Calculated properties

At the r2SCAN level, KAlSe2 in I4/mcm (+2.4% biaxial strain in the (001) plane, other dimensions held) shows a computed energy gap of 3.5 eV.
According to B3LYP, Mg2C3 in Pnnm (at 12 GPa) has a computed energy gap of 2.9 eV.
According to HSE06, ZrMn6GaSn5 in P-6m2 has a computed energy gap of 0.0 eV.
At the DD-RSH-CAM level, orthorhombic Cs$_{4}$Au$_{2}$PBi in Amm2 shows a computed energy gap of 1.7 eV.
At the HSE06 level, CuAl2-type dimolybdenum boride (+1% uniaxial strain parallel to [001]) shows a computed energy gap of 0.0 eV. As measured, unstrained Mo2B (I4/mcm) has a band gap of 0 eV (a metal, no gap).
At the HSE06 level, orthorhombic Ba$_{4}$TiRuO$_{8}$ in Cmmm shows a computed energy gap of 1.7 eV.
At the r2SCAN level, cubic Hf$_{4}$NiPd$_{7}$Zn$_{4}$ in P$\bar{4}$3m (at the lattice parameters of Hf$_{4}$NiPd$_{7}$Sn$_{4}$) shows a computed energy gap of 0.0 eV.
At the TASK level, C8O4Te2 in Pca21 shows a computed energy gap of 1.8 eV.
At the HSE06 level, tetragonal Mg$_{2}$Pt$_{2}$ZnIn in P$\bar{4}$m2 (at p = 4 GPa) shows a computed energy gap of 0.0 eV.
At the HSE06 level, tetragonal Sn$_{4}$Se$_{5}$ in I4/m shows a computed energy gap of 0.0 eV.
According to r2SCAN0, monoclinic K$_{2}$HgSe$_{2}$ in C2/m has a computed energy gap of 3.4 eV.
According to HSE06+D3, hexagonal Kr (krypton) in P6$_{3}$/mmc has a computed energy gap of 8.6 eV. In experiments on Kr (solid), the band gap is 11.6 eV (direct).
At the PBEsol level, monoclinic Sr$_{2}$AuSbO$_{6}$ in C2/m (remark: doubtful: two programs disagree under PBEsol) shows a computed energy gap of 2.0 eV.
According to HSE06+D3(BJ), trigonal In$_{5}$SbS$_{9}$ in P31m has a computed energy gap of 1.4 eV.
At the r2SCAN level, monoclinic In$_{2}$BP$_{2}$As in Cm shows a computed energy gap of 0.3 eV.
According to HSE06, monoclinic PtSe$_{2}$O$_{8}$ in C2/m (at the lattice parameters of PtS$_{2}$O$_{8}$) has a computed energy gap of 3.6 eV.
According to HSE06, CsCuF6 in R-3 (+1% biaxial strain in the (10-10) plane) has a computed energy gap of 2.9 eV.
At the evGW0@r2SCAN level, tetragonal Be$_{2}$Cd$_{3}$SSe$_{4}$ in I$\bar{4}$m2 shows a computed energy gap of 2.2 eV.
At the PBEsol level, orthorhombic HfTiLiCuSn$_{4}$ in Pmm2 shows a computed energy gap of 0.0 eV.
At the GFN1-xTB (tight binding) level, Nb5Se2 in I4/mmm (remark: doubtful: it relaxed to a cell whose proportions differ from the given one's by over 8%) shows a computed energy gap of 0.0 eV.
According to LDA, tetragonal ordered Cd$_{0.4}$Zn$_{0.6}$Se in I$\bar{4}$m2 has a computed energy gap of 0.6 eV.
At the M05 level, rhombohedral RaSiCl$_{6}$ in R$\bar{3}$ shows a computed energy gap of 5.3 eV.
According to HSE06, trigonal FrKNaBi in P$\bar{3}$m1 has a computed energy gap of 0.3 eV.
At the rMS-RPBEl level, Zr2TiWN4 in C2/m shows a computed energy gap of 0.0 eV.